First-principles data

tetragonal CdMnSn in P4/nmm was studied in LDA (remark: not the ground state; doubtful: it includes the strain energy of another functional's geometry), where its formation enthalpy equals 0.32 eV/atom.

Within v2-sregTM, tetragonal TaV$_{5}$C$_{4}$ in P4/m is found to have a density of electronic states g(E) within roughly 0.2 eV on either side of the Fermi level of 0.524 states/eV per atom.

orthorhombic V$_{2}$Se$_{5}$ in Pmmn was studied in r²SCAN, where its effective mass of electrons equals 0.93 m_0.

tetragonal NpFe$_{2}$Si$_{2}$ in I4/mmm ((001) biaxial strain, ε$_{∥}$ = +4.5%, ε$_{⊥}$ = 0) was studied in GGA-PBEsol, where its average nearest-neighbor distance equals 2.464 angstrom, its d$_{min}$(Si–first shell) equals 2.308 angstrom and its d$_{max}$ from Si to its first coordination shell equals 2.488 angstrom.

Al3GaInSb5 in R3m, rhombohedral (+3% biaxial strain in (0001), no Poisson relaxation) was studied in r²SCAN, where its E$_{strain}$ equals 20.61 meV per atom and its average in-plane stress (σ$_{xx}$ + σ$_{yy}$)/2 (tensile > 0) equals 3.375 GPa.

trigonal TiW$_{3}$Co$_{8}$ in P3m1 (keeping the TiNb$_{3}$Co$_{8}$ lattice) was studied in GGA-PBEsol, where its average nearest-neighbor distance equals 2.454 angstrom and its mean bond length between the W site and its 16 nearest neighbours equals 2.772 angstrom.

Ta2Ag9Ni in P4/mmm was studied in HISS (remark: doubtful), where its average volume per atom equals 17.6 A^3/atom.

Within GGA-PBEsol, TiMoMn4 in F-43m (-1.6% biaxial strain in the (001) plane) (remark: doubtful: the average over energy may be far from the value at the Fermi level itself, and can even change the other way) is found to have a density of electronic states g(E) within roughly 0.2 eV on either side of the Fermi level of 1.539 states/eV per atom.

orthorhombic BiPTe in Pnma was studied in TPSS (remark: doubtful: it includes the strain energy of another functional's geometry), where its formation enthalpy equals 0.05 eV/atom.

monoclinic PtPdV$_{6}$Si$_{4}$ in Pm (-1% uniaxial strain parallel to [010]) was studied in PET-OMat-S (machine-learned potential), where its E$_{strain}$ equals 0.516 meV per atom and its uniaxial stress (+ tensile, − compressive) equals -1.204 GPa.

Within rVV10, rhombohedral La$_{3}$Se$_{4}$ in R$\bar{3}$m is found to have a formation enthalpy of -1.89 eV/atom. In the lab, La3Se4 (I-43d) shows a formation enthalpy of -1340 kJ/mol (298 K).

Li3SO4F in P-43m was studied in MGGAC (remark: doubtful), where its directionally averaged hole effective mass (harmonic mean) equals 4.339 m_0.

Within HSE, rhombohedral Bi in R-3m (+1% biaxial strain in the (10-10) plane) is found to have a density of electronic states g(E) within roughly 0.2 eV on either side of the Fermi level of 0.048 states/eV per atom.

Within vdW-DF2, trigonal LaCuCdAs$_{2}$ in P3m1 (remark: doubtful: the gap is so narrow that the bands may be inverted) is found to have a directionally averaged hole effective mass (harmonic mean) of 0.111 m_0.

ScMoN2 in R-3m was studied in RPA@r2SCAN, where its formation enthalpy equals -1.20 eV/atom.

Within PBEsol+DMFT, rhombohedral CoRu$_{2}$Pd$_{3}$ in R32 is found to have a maximum PM-phase persistent d-shell moment of 1.267 μ_B, a max. d-shell μ$_{inst}$ of 1.794 μ_B and a quasiparticle mass renormalisation of 2.088.

Within HSE, trigonal Tl$_{2}$LiMnH$_{6}$ in P$\bar{3}$m1 (under an applied pressure of 4 GPa) is found to have a total magnetic moment per atom of 0.20 μB per atom.

lanthanum zirconate pyrochlore was studied in r²SCAN, where its effective mass of electrons equals 1.09 m_0.

monoclinic GdY$_{3}$Lu$_{4}$O$_{12}$ in Pm was studied in HSE, where its theoretical VBM–CBM gap equals 6.15 eV.

Sc5Ga3 in P63/mcm was studied in r²SCAN, where its average volume per atom equals 21.0 A^3/atom.

Within r²SCAN, orthorhombic Zr$_{3}$Ga$_{4}$ in Immm (+0.5% biaxial strain parallel to (001)) is found to have a density of electronic states g(E) within roughly 0.2 eV on either side of the Fermi level of 0.420 states/eV per atom, an E$_{strain}$ of 0.665 meV per atom and an average in-plane stress (σ$_{xx}$ + σ$_{yy}$)/2 (tensile > 0) of 1.278 GPa.

BaLaFeSnO6 in Pc was studied in PET-OMat-S (machine-learned potential) (remark: not the ground state; without LO-TO splitting), where its highest phonon wavenumber at q = 0 (without LO–TO splitting) equals 654 cm^-1.

monoclinic HfZr$_{2}$TiTe$_{8}$ in P2/m (under an applied pressure of 8 GPa) was studied in LDA, where its density of electronic states g(E) within roughly 0.4 eV on either side of the Fermi level equals 0.393 states/eV per atom.

Within GGA-PBEsol, tetragonal UAu$_{2}$Si$_{2}$ in I4/mmm is found to have a R at 589 nm of 53.50 %, a refractive index n (λ = 589 nm) of 3.652, an absorption index k at 589 nm of 3.127, a refractive index n (λ = 193 nm) of 1.524 and an absorption index k at 193 nm of 2.325.

Ag2CuAsSe4 in Fmm2 was studied in r²SCAN, where its density of electronic states g(E) within roughly 0.4 eV on either side of the Fermi level equals 0.385 states/eV per atom.

HgMg2Te3 in Imm2 was studied in GGA-PBEsol, where its formation enthalpy equals -0.58 eV/atom.

Within HSE, orthorhombic Ga$_{2}$SbAs in Imm2 (remark: doubtful: it includes the strain energy of another functional's geometry) is found to have a ΔE vs. Cmmm order of 17.69 meV per atom.

Within r²SCAN, Ta2Ni3PdAu2 in C222 is found to have an average volume per atom of 14.3 A^3/atom.

CaAgBi2 in P4/nmm was studied in r²SCAN, where its formation enthalpy equals -0.43 eV/atom.

tetragonal NbRuCu in I4mm was studied in r²SCAN, where its elastic stiffness c13 equals 153.5 GPa, its elastic stiffness c33 equals 353.4 GPa, its elastic stiffness c44 equals 77.41 GPa and its Poisson's ratio (Voigt–Reuss–Hill average) equals 0.359.

Within LDA, trigonal Au$_{4}$Ga$_{3}$Bi$_{3}$ in P3m1 ((0001) biaxial strain, ε$_{∥}$ = +1%, ε$_{⊥}$ = 0) is found to have a theoretical VBM–CBM gap of 0.00 eV.

Within r²SCAN, hexagonal Pd$_{3}$Al in P6$_{3}$/mmc is found to have a formation enthalpy of -0.62 eV/atom.